First-principles data

Crystal	Symmetry	Case	Theory	Remark	Result	lab value
CTe$_2$	Cmce	at a pressure of 0.5 GPa	r2SCAN+D3(BJ)	-	isotropic shear modulus μ (Hill approximation) 4.12 GPa; VRH Young's modulus 10.86 GPa; ν (Hill average) 0.319	-
TaSbO$_5$	Pmc2$_1$	-	PBEsol	-	isotropic shear modulus μ (Hill approximation) 60.48 GPa; VRH Young's modulus 164.3 GPa; ν (Hill average) 0.358; longitudinal sound speed in the polycrystalline material 6.447 km s⁻¹; polycrystalline transverse sound velocity 3.032 km s⁻¹	-
Cr$_8$Ta	I4/mmm	-	MACE-MPA-0 (machine-learned potential)	-	isotropic shear modulus μ (Hill approximation) 108.2 GPa; VRH Young's modulus 280.0 GPa; c$_{11}$ 428.1 GPa; c$_{12}$ 128.7 GPa; c$_{13}$ 121.4 GPa; c$_{33}$ 438.4 GPa	-
BaMgCdGa$_2$	F222	-	PET-OMat-S (machine-learned potential)	-	isotropic shear modulus μ (Hill approximation) 22.72 GPa; VRH Young's modulus 56.67 GPa; ν (Hill average) 0.247; longitudinal sound speed in the polycrystalline material 3.577 km s⁻¹; polycrystalline transverse sound velocity 2.073 km s⁻¹; θ$_D$ from the mean sound velocity 231.3 K	-
Fe5PtNi6	Immm	-	SevenNet-l3i5 (machine-learned potential)	-	isotropic shear modulus μ (Hill approximation) 62.67 GPa; VRH Young's modulus 169.4 GPa; ν (Hill average) 0.352; longitudinal sound speed in the polycrystalline material 5.262 km s⁻¹; polycrystalline transverse sound velocity 2.517 km s⁻¹; θ$_D$ from the mean sound velocity 372.7 K	-
Mn$_2$Ta$_5$	I4/mmm	-	MACE-MPA-0 (machine-learned potential)	-	isotropic shear modulus μ (Hill approximation) 43.37 GPa; VRH Young's modulus 121.4 GPa; c$_{11}$ 270.9 GPa; c$_{12}$ 183.2 GPa; c$_{13}$ 160.5 GPa; c$_{33}$ 261.6 GPa	-
Ag$_2$SiSe$_3$	Cc	-	PET-OMat-S+D3(BJ) (machine-learned potential)	-	isotropic shear modulus μ (Hill approximation) 15.90 GPa; VRH Young's modulus 42.14 GPa; ν (Hill average) 0.325; longitudinal sound speed in the polycrystalline material 3.236 km s⁻¹; polycrystalline transverse sound velocity 1.648 km s⁻¹; θ$_D$ from the mean sound velocity 194.1 K	-
inverse spinel MgFe$_2$O$_4$	Imma	-	rigid-ion Morse (force field)	-	isotropic shear modulus μ (Hill approximation) 63.18 GPa; VRH Young's modulus 170.9 GPa; ν (Hill average) 0.352; longitudinal sound speed in the polycrystalline material 7.661 km s⁻¹; polycrystalline transverse sound velocity 3.657 km s⁻¹; θ$_D$ from the mean sound velocity 567.6 K	MgFe2O4 (alloy, Fd-3m): shear modulus = 80.1 GPa (ultrasonics at 300 MPa)
AuAg$_3$	Pmm2	-	AM05	-	isotropic shear modulus μ (Hill approximation) 36.32 GPa; VRH Young's modulus 99.27 GPa; ν (Hill average) 0.366; longitudinal sound speed in the polycrystalline material 3.677 km s⁻¹; polycrystalline transverse sound velocity 1.688 km s⁻¹; θ$_D$ from the mean sound velocity 220.4 K	-
MgLaFe$_2$Sb$_2$	P-3m1	-	PET-OMat-S (machine-learned potential)	-	isotropic shear modulus μ (Hill approximation) 38.85 GPa; VRH Young's modulus 99.94 GPa; c$_{11}$ 152.2 GPa; c$_{12}$ 43.16 GPa; c$_{13}$ 49.70 GPa; c$_{33}$ 116.2 GPa	-
Ta$_2$WSi$_3$C$_6$	P3m1	-	PET-OMat-S (machine-learned potential)	-	isotropic shear modulus μ (Hill approximation) 93.34 GPa; VRH Young's modulus 242.9 GPa; c$_{11}$ 347.9 GPa; c$_{12}$ 112.0 GPa; c$_{13}$ 121.3 GPa; c$_{33}$ 440.4 GPa	-
CdZn3S3Te	R3m	-	PET-OMat-S (machine-learned potential)	-	isotropic shear modulus μ (Hill approximation) 24.88 GPa; VRH Young's modulus 64.99 GPa; c$_{11}$ 96.83 GPa; c$_{12}$ 41.47 GPa; c$_{13}$ 31.59 GPa; c$_{33}$ 99.23 GPa	-
RbB$_3$S$_5$	P1	-	PET-OMat-S (machine-learned potential)	-	isotropic shear modulus μ (Hill approximation) 9.07 GPa; VRH Young's modulus 23.66 GPa; ν (Hill average) 0.305; longitudinal sound speed in the polycrystalline material 3.818 km s⁻¹; polycrystalline transverse sound velocity 2.022 km s⁻¹; θ$_D$ from the mean sound velocity 236.1 K	-
Ca$_2$LuPd$_7$P$_3$	I-4m2	-	MACE-MPA-0 (machine-learned potential)	-	isotropic shear modulus μ (Hill approximation) 32.05 GPa; VRH Young's modulus 87.04 GPa; c$_{11}$ 143.6 GPa; c$_{12}$ 74.96 GPa; c$_{13}$ 79.06 GPa; c$_{33}$ 167.7 GPa	-
In$_2$AlP$_2$As	Cm	using the In$_2$GaP$_2$As cell parameters	r²SCAN	-	isotropic shear modulus μ (Hill approximation) 37.34 GPa; VRH Young's modulus 95.38 GPa; ν (Hill average) 0.277; longitudinal sound speed in the polycrystalline material 5.234 km s⁻¹; polycrystalline transverse sound velocity 2.907 km s⁻¹	-
B1 RbCl	-	-	PBEsol	-	isotropic shear modulus μ (Hill approximation) 8.45 GPa; VRH Young's modulus 21.69 GPa; c$_{11}$ 39.43 GPa; c$_{12}$ 5.40 GPa; c$_{44}$ 5.07 GPa	shear modulus = 7.61 GPa (rock salt, 298 K, Hill average from single-crystal stiffnesses, ultrasonic pulse), Young's modulus = 19.73 GPa (NaCl structure, polycrystal, 298 K, Voigt-Reuss-Hill average of single-crystal constants, from single-crystal elastic constants), C11 = 36.1 GPa (cubic, 298 K), C12 = 6.3 GPa (rocksalt), C44 = 4.71 GPa (single crystal, 259 K)
TiIrRhGa	I-4m2	-	PET-MAD-S 1.6 (machine-learned potential)	-	isotropic shear modulus μ (Hill approximation) 90.99 GPa; VRH Young's modulus 237.4 GPa; c$_{11}$ 295.3 GPa; c$_{12}$ 143.3 GPa; c$_{13}$ 165.3 GPa; c$_{33}$ 285.8 GPa	-
SrPb$_3$Ti$_4$O$_{12}$	Amm2	-	MACE-MPA-0+D3(BJ) (machine-learned potential)	-	isotropic shear modulus μ (Hill approximation) 61.46 GPa; VRH Young's modulus 154.8 GPa; ν (Hill average) 0.259; longitudinal sound speed in the polycrystalline material 5.114 km s⁻¹; polycrystalline transverse sound velocity 2.917 km s⁻¹; θ$_D$ from the mean sound velocity 415.2 K	-
MnAl$_2$TiO$_6$	R3	-	MACE-MPA-0 (machine-learned potential)	not the ground state	isotropic shear modulus μ (Hill approximation) 86.29 GPa; VRH Young's modulus 225.1 GPa; c$_{11}$ 360.0 GPa; c$_{12}$ 173.8 GPa; c$_{13}$ 102.3 GPa; c$_{33}$ 279.9 GPa	-
NaScAg2Cl6	R3	-	PBEsol	-	isotropic shear modulus μ (Hill approximation) 8.19 GPa; VRH Young's modulus 22.78 GPa; c$_{11}$ 48.07 GPa; c$_{12}$ 31.60 GPa; c$_{13}$ 28.13 GPa	-
IrPTe	P2$_1$/c	-	PET-MAD-S 1.6 (machine-learned potential)	-	isotropic shear modulus μ (Hill approximation) 90.76 GPa; VRH Young's modulus 223.5 GPa; ν (Hill average) 0.231; longitudinal sound speed in the polycrystalline material 5.089 km s⁻¹; polycrystalline transverse sound velocity 3.009 km s⁻¹; θ$_D$ from the mean sound velocity 369.5 K	-
BaSrO$_2$	P4/mmm	-	LDA	-	isotropic shear modulus μ (Hill approximation) 48.27 GPa; VRH Young's modulus 123.5 GPa; c$_{11}$ 155.2 GPa; c$_{12}$ 71.98 GPa; c$_{13}$ 51.99 GPa	-
TaNi$_6$Si	P4/mmm	-	PET-OMat-S (machine-learned potential)	-	isotropic shear modulus μ (Hill approximation) 91.80 GPa; VRH Young's modulus 241.7 GPa; c$_{11}$ 312.8 GPa; c$_{12}$ 170.0 GPa; c$_{13}$ 178.6 GPa; c$_{33}$ 294.1 GPa	-
Ga$_2$AlAs$_2$Sb	P3m1	-	PET-OMAD-S (machine-learned potential)	-	isotropic shear modulus μ (Hill approximation) 31.04 GPa; VRH Young's modulus 78.97 GPa; c$_{11}$ 99.40 GPa; c$_{12}$ 39.93 GPa; c$_{13}$ 29.80 GPa; c$_{33}$ 122.1 GPa	-
Mg$_4$Pd$_3$Cd	R-3m	-	PET-OMat-S (machine-learned potential)	-	isotropic shear modulus μ (Hill approximation) 24.45 GPa; VRH Young's modulus 66.46 GPa; c$_{11}$ 130.5 GPa; c$_{12}$ 61.91 GPa; c$_{13}$ 45.55 GPa; c$_{33}$ 139.8 GPa	-
SrPtBr$_6$	R-3	using the SrNiBr$_6$ cell parameters	PET-OMat-S (machine-learned potential)	-	isotropic shear modulus μ (Hill approximation) 8.13 GPa; VRH Young's modulus 22.30 GPa; c$_{11}$ 41.88 GPa; c$_{12}$ 21.42 GPa; c$_{13}$ 21.70 GPa; c$_{33}$ 46.61 GPa	-
TiMoNiAl$_5$	Pmm2	-	PET-OMat-S (machine-learned potential)	-	isotropic shear modulus μ (Hill approximation) 82.12 GPa; VRH Young's modulus 202.3 GPa; ν (Hill average) 0.232; longitudinal sound speed in the polycrystalline material 7.049 km s⁻¹; polycrystalline transverse sound velocity 4.165 km s⁻¹; θ$_D$ from the mean sound velocity 559.6 K	-
Ba4SbAsBr2	I-4m2	on the lattice of Sr4SbAsBr2	PET-OMat-S (machine-learned potential)	-	isotropic shear modulus μ (Hill approximation) 16.31 GPa; VRH Young's modulus 43.44 GPa; c$_{11}$ 132.8 GPa; c$_{12}$ 16.43 GPa; c$_{13}$ 13.52 GPa; c$_{33}$ 60.98 GPa	-
Hf$_3$Te$_2$Se	R32	-	optPBE-vdW	-	isotropic shear modulus μ (Hill approximation) 59.36 GPa; VRH Young's modulus 149.9 GPa; c$_{11}$ 149.4 GPa; c$_{12}$ 65.31 GPa; c$_{13}$ 86.46 GPa; c$_{33}$ 187.8 GPa	-
PdAgZnIn	F-43m	-	PET-OMat-S (machine-learned potential)	-	isotropic shear modulus μ (Hill approximation) 15.70 GPa; VRH Young's modulus 44.73 GPa; c$_{11}$ 103.6 GPa; c$_{12}$ 95.97 GPa; c$_{44}$ 36.02 GPa; ν (Hill average) 0.424	-
Ba6Au3Sb2As	C2/c	-	PBEsol	-	isotropic shear modulus μ (Hill approximation) 20.29 GPa; VRH Young's modulus 51.65 GPa; max. Γ phonon freq. (computed cell) 118.6 cm⁻¹; ΔE relative to the Immm configuration -0.157 meV atom⁻¹; ν (Hill average) 0.273; longitudinal sound speed in the polycrystalline material 2.947 km s⁻¹	-
Ta$_5$WCo$_4$	P4/mmm	using the Ta$_5$WMo$_4$ cell parameters	MACE-MPA-0 (machine-learned potential)	-	isotropic shear modulus μ (Hill approximation) 29.25 GPa; VRH Young's modulus 80.92 GPa; c$_{11}$ 170.4 GPa; c$_{12}$ 94.19 GPa; c$_{13}$ 105.0 GPa; c$_{33}$ 115.2 GPa	-